{"compound": "TaReB", "space_group": "P-62m, no. 189", "method": "PBE", "calculated band-gap energy [eV]": 0.0}
{"compound": "Sr2CaWO6", "space_group": "I4/m", "method": "HSE06", "calculated band-gap energy [eV]": 4.5, "lab value": "Sr2CaWO6 (P21/c): band gap 3.6 eV (powder, diffuse reflectance)"}
{"compound": "CsAs4O6F", "space_group": "C2/m, no. 12", "method": "HSE06", "calculated band-gap energy [eV]": 4.4}
{"compound": "Mg2NCl", "space_group": "R-3m", "method": "HSE06", "calculated band-gap energy [eV]": 3.7}
{"compound": "KLi2LaF6", "space_group": "Fm-3m, no. 225", "method": "HSE06", "calculated band-gap energy [eV]": 8.3}
{"compound": "CsBeCl3", "space_group": "Pnma, no. 62", "method": "HSE06", "calculated band-gap energy [eV]": 7.2}
{"compound": "SrCaVN3", "space_group": "C2/c, no. 15", "system": "non-spin-polarized", "method": "r²SCAN", "calculated band-gap energy [eV]": 1.9}
{"compound": "Cs2KLuCl6", "space_group": "Fm-3m, no. 225", "method": "r2SCAN+rVV10", "calculated band-gap energy [eV]": 6.0}